Calculated properties

Within HSE06, F$_2$STh (space group Pmmn, orthorhombic) is found to have a calculated energy gap of 3.99 eV. Within rev-vdW-DF2, Al2IClBr4 (space group P1) is found to have a mean atomic volume of 28.5 Å³ per atom. CoCuMo$_6$ (space group Pm$\bar{3}$, cubic) was studied in HSE06 (remark: doubtful: it includes the strain energy of another functional's geometry), where its formation energy per atom equals 0.21 eV atom⁻¹. Within LDA, Ge$_2$Si$_3$Sn$_3$ (space group P3m1, trigonal) is found to have a mean atomic volume of 25.4 Å³ per atom. Within PET-OMat-S (machine-learned potential), AlN$_3$Sc$_2$ (space group Pmmm, orthorhombic) is found to have a formation energy per atom of -1.62 eV atom⁻¹. Within PBEsol+DMFT, AgCo$_2$Ni$_3$ (space group P4/mmm, tetragonal) is found to have a largest screened d-shell local moment in the paramagnetic phase of 1.295 μ_B, a largest instantaneous d-shell moment m$_{inst}$ of 1.755 μ_B and a quasiparticle mass renormalisation of 3.089. CuHfPdRh (space group Pmmm, orthorhombic) was studied in PET-OMat-S (machine-learned potential) (remark: without LO-TO splitting), where its maximum zone-center phonon frequency (no LO-TO splitting) equals 207 1/cm. ZrS2 (space group P21/m) was studied in PBEsol, where its mean atomic volume equals 19.6 Å³ per atom. CNNbV (space group I4$_1$md, tetragonal) was studied in PBEsol, where its wavenumber of the lowest-lying optical phonon at the Brillouin zone centre (negative if imaginary) equals 130.7 1/cm. CdO$_2$Se$_2$Sr$_2$Zn (space group Cm, monoclinic) was studied in SevenNet-0 (machine-learned potential), where its wavenumber of the lowest-lying optical phonon at the Brillouin zone centre (negative if imaginary) equals 47.09 1/cm. B$_6$V$_2$Zr (space group P6/mmm, hexagonal) was studied in r2SCAN, where its basal-plane resistivity due to electron-phonon scattering at room temperature equals 12.80 μΩ·cm, its phonon contribution to the c-axis resistivity at room temperature equals 11.26 μΩ·cm, its electron-phonon mass enhancement parameter λ equals 0.335 and its average distance an electron travels between collisions at room temperature equals 8.613 nm. FeNbPdPt (space group I$\bar{4}$m2, tetragonal) was studied in PET-OMat-S (machine-learned potential), where its formation energy per atom equals -0.32 eV atom⁻¹. Within PBEsol, tetragonal barium tungsten oxide (initial symmetry I41/a) (remark: without LO-TO splitting) is found to have a maximum zone-center phonon frequency (no LO-TO splitting) of 916 1/cm. In the lab, BaWO4 (I41/a) shows a highest zone-centre phonon of 926 cm⁻¹ (scheelite, single crystal, 300 K, Raman scattering). Within rSCAN, PbSr3S4 (space group P4/mmm) is found to have a directionally averaged hole effective mass (harmonic mean) of 0.254 mₑ. AlIn$_3$P$_3$Sb (space group Cm, monoclinic) was studied in r2SCAN+D3(BJ), where its calculated energy gap equals 0.52 eV. Within PBEsol, AsMg$_2$Sb$_3$Zn$_4$ (space group Cm, monoclinic) is found to have a calculated density of 5.697 g/cm^3, an average nearest-neighbor distance of 2.660 Å, a lattice constant a of 15.92 Å, a lattice parameter b of 4.204 Å, a lattice constant c of 7.366 Å and a conventional unit-cell parameter β of 117.4 deg. Within PET-OMat-S (machine-learned potential), Cr2WRh9 (space group P-3m1) is found to have a wavenumber of the lowest-lying optical phonon at the Brillouin zone centre (negative if imaginary) of 102.9 1/cm. Within r2SCANh, InFeBr6 (space group P-1) is found to have a net spin moment of 0.00 Bohr magnetons per atom. Within vdW-DF3-opt2, NbTiVW (space group F$\bar{4}$3m, cubic) is found to have an elastic tensor component C$_{44}$ of 39.70 GPa, a Poisson's ratio from the Hill-averaged bulk and shear moduli of 0.386, a longitudinal sound speed in the polycrystalline material of 5.055 km s⁻¹, a speed of sound (shear waves, polycrystal) of 2.179 km s⁻¹ and an elastic-constant Debye temperature T$_D$ of 292.7 K. AlNb$_4$ (space group C2/m, monoclinic) was studied in PBEsol, where its mean atomic volume equals 17.2 Å³ per atom. Within SevenNet-l3i5 (machine-learned potential), CrPb2 (space group P6222) (remark: not the ground state) is found to have a mean atomic volume of 26.0 Å³ per atom. IrNi$_3$Sc$_2$ (space group R$\bar{3}$m, rhombohedral) was studied in SevenNet-0 (machine-learned potential), where its wavenumber of the lowest-lying optical phonon at the Brillouin zone centre (negative if imaginary) equals 42.85 1/cm. MgO$_2$Zn (space group P$\bar{4}$m2, tetragonal) (at 3 gigapascals) was studied in HSE06, where its calculated minimum direct energy gap equals 3.632 eV. When MgO2Zn (alloy, P63mc) is measured, the band gap is 4.5 eV (film). Within PBEsol, Ag$_5$Ni (space group Cmmm, orthorhombic) (+1.5% (001) biaxial strain, out-of-plane dimension fixed) (remark: without LO-TO splitting) is found to have a maximum zone-center phonon frequency (no LO-TO splitting) of 181 1/cm.